We ran PBE on LuPaIr2 [No. 38] and found that its formation energy is -0.90 eV/atom.

We ran r²SCAN+U on Ni4MnO5 [No. 139] and found that its formation energy is -1.36 eV/atom.

We ran r²SCAN on MgScS2 [No. 141] (no spin) and found that its formation energy is -1.81 eV/atom.

We ran PBE on YB3 [No. 55] and found that its formation energy is -0.45 eV/atom.

When Cr(OH)3 [No. 157] is calculated with PBE, the formation energy is -1.29 eV/atom. When Cr2O3(H2O)3 (phase not stated) is measured, the formation enthalpy is -517 kcal/mol (298 K).

When Cs3PtI [No. 187] is calculated with r²SCAN+rVV10, the formation energy is -0.70 eV/atom.

When SrMnH3 [No. 123] is calculated with r²SCAN, the formation energy is -0.29 eV/atom.

We ran vdW-DF-cx on SrSnS2 [No. 7] and found that its formation energy is -1.39 eV/atom.

When TlF3 [No. 62] is calculated with r²SCAN+rVV10, the formation energy is -2.06 eV/atom. In the lab, TlF3 (Pnma) shows a formation enthalpy of -136.9 kcal/mol (298 K).

We ran r²SCAN+U+rVV10 on layered Li2MnO3 and found that its formation energy is -2.20 eV/atom. When it is measured, the formation enthalpy is -1230 kJ/mol (powder, quoted experimental value).

When Hf2Br3Cl3 [No. 59] is calculated with r²SCAN+rVV10, the formation energy is -1.75 eV/atom.

We ran r²SCAN+rVV10 on NaTlBi2 [P4/mmm] and found that its formation energy is -0.19 eV/atom.